Formula; Space group; System; Theory; Remark; Calculated band gap [eV]; experiment
Sc2GeSe; P3m1; on the lattice of Sc2GeTe; DFT-PBEsol; -; 0.00; -
In3Fe2Mn; P4/mmm; -; hybrid DFT (HSE06); not the ground state; 0.00; -
Ga5H9; I4mm; external pressure of 1 GPa; GW (G0W0@PBEsol); -; 3.72; -
C4H6N4O3S2; P-1; external pressure of 2 GPa; rVV10; doubtful: the cell isn't fully relaxed; 3.02; -
Tl2BaO4; Cmcm; +1.5% axial strain in the [001] direction; vdW-DF-cx; -; 0.00; -
Zn2SiO4 phase II; -; external pressure of 2.5 GPa; DFT-PBEsol; -; 2.84; Zn2SiO4 (willemite, R-3) at ambient pressure: band gap = 5.4 eV
SnPbO3; P4mm; -; optB86b-vdW; -; 1.12; SnPbO3 (Fd-3m): band gap = 2.8 eV (powder, UV-vis diffuse reflectance)
InBiCa2S5; Cmc2_1; external pressure of 2 GPa; hybrid DFT (HSE06); -; 2.41; -
CuCa4O5; I4/m; -; DFT (r2SCAN); doubtful: the gap is so narrow that the bands may be crossed or inverted; 0.04; -
WC-type MoC; -; under biaxial strain of -0.75% in the (0001) plane; hybrid DFT (HSE06); -; 0.00; unstrained MoC (phase not stated): band gap = 0 eV (a metal, no gap)
gamma′-AlPt3; -; under biaxial strain of +1.6% in the (110) plane; MN12-SX; -; 0.00; -
SnIn2O; P6_3/mmc; -; hybrid DFT (HSE06); -; 0.00; -
ordered CrZr0.5Ti0.5N2; C2/m; moments aligned ↑↑↓; DFT (LDA); -; 0.00; -
Nb6InGa; Pm-3; +2.4% uniaxial strain along [111]; hybrid DFT (HSE06); -; 0.00; -
Al2TiLaO6; P-3m1; -; DFT (r2SCAN); -; 0.00; -
TiNb3Co7Al; R3m; -; PBEsol+DMFT; -; 0.00; -
EuNiSi3; I4mm; -; DFT-PBEsol; -; 0.00; -
Ruddlesden-Popper ZrBa2O4; -; +2% axial strain in the [001] direction; HSEsol; -; 4.63; -
Pd2BaSb2; I4/mmm; +2.4% axial strain in the [100] direction; hybrid DFT (HSE06); -; 0.00; -
Al4FeSc2Ge2; I4/mmm; -; HISS; -; 0.00; -
HfLi2F6; P-31m; external pressure of 3 GPa; GW (G0W0@HSE06); -; 12.71; -
GaCuSiTe4; I-4; -; DD-RSH-CAM; -; 1.80; -
La8Sc2Sb2SeS3; C2/m; -; hybrid DFT (HSE06); -; 0.00; -
BiCu3Se4; P-43m; using the Cu3BiS4 cell parameters; rev-vdW-DF2; -; 0.00; -